DFT results

| formula | space group | system | method | remark | work function [eV] | expt. |
|---|---|---|---|---|---|---|
| Ti2C | Fd-3m | (001) surface, 6.4 Å film | GGA-PBEsol | - | 3.9 | - |
| Ni2Cu5 | C2/m | (100)-oriented surface, 7.9 Å film | GGA-PBE | - | 4.6 | - |
| PtPdGeSi | Pmn21 | (100)-oriented surface, 3.6 Å film | GGA-PBEsol | - | 4.8 | - |
| W2MoGeSi5 | Cm | (010)-oriented surface, 4.6 Å film | r²SCAN | - | 4.5 | - |
| LiAuSn | - | (10-10) film, about 8 Å thick | GGA-PBE | - | 4.5 | - |
| YSc2In2N5 | C2/m | (100)-oriented surface, 18.7 Å film | GGA-PBEsol | - | 5.1 | - |
| TiPdSi2 | Pmn21 | (100)-oriented surface, 5.9 Å film | GGA-PBE | - | 4.7 | - |
| TlInBi2 | Pmma | (100)-oriented surface, 4.8 Å film | GGA-PBEsol | - | 3.9 | - |
| BaMn2P2 | I4/mmm | (101)-oriented surface, 3.6 Å film | GGA-PBE | - | 4.0 | - |
| NbSiC2 | - | (11-20) thin film, about 8 Å thick | GGA-PBE | - | 4.0 | - |
| InSbSe3 | C2/m | two-dimensional (2D) nanosheet, 1 layer | r2SCAN+D3(BJ) | - | 5.5 | - |
| FeNiAs4 | R-3m | (11-20)-oriented surface, 6.1 Å film | DFT-LDA | doubtful | 4.9 | - |
| Ni2SiGe | Pmc21 | (010) surface, 11.3 Å film | GGA-PBE | - | 4.4 | - |
| rutile WO2 | - | (100)-oriented surface, 12.5 Å film | GGA-PBEsol | - | 5.7 | WO2 (P21/c): work function 4.95 eV |
| LaPd2Sb2 | P4/nmm | (100)-oriented surface, 4.6 Å film | r²SCAN | - | 4.3 | - |
| ZrMoN2 | P-6m2 | (11-20) surface, 8.8 Å film | DFT-LDA | - | 3.6 | - |
| SrSnP | P4/nmm | (100)-oriented surface, 8.6 Å film | r²SCAN | - | 3.4 | - |
| Ni | Fm-3m | (311) surface, 9.5 Å film | GGA-PBE | - | 4.7 | Ni (Fm-3m): work function 5.03 eV (polycrystal, thermionic) |
| SrAl4 | I4/mmm | (100) surface, 8.8 Å film | r²SCAN | - | 3.7 | SrAl4 (body-centred tetragonal, I4/mmm): work function 3.05 eV (film, (001) face, UPS secondary electron cutoff) |
| rock-salt ScC | Fm-3m | (001)-oriented surface, 13.9 Å film | GGA-PBEsol | - | 4.4 | - |
| marcasite CrSb2 | - | (010)-oriented surface, 10.3 Å film | r²SCAN | not the ground state | 4.9 | - |
| RhCo | Pmmn | (100)-oriented surface, 9.1 Å film | DFT-LDA | - | 5.0 | - |
| CaV2As2 | P-3m1 | (11-20)-oriented surface, 5.9 Å film | GGA-PBE | - | 3.6 | - |
| Zr3C2 | R-3c | (0001)-oriented surface, 8.0 Å film | r²SCAN | - | 4.6 | - |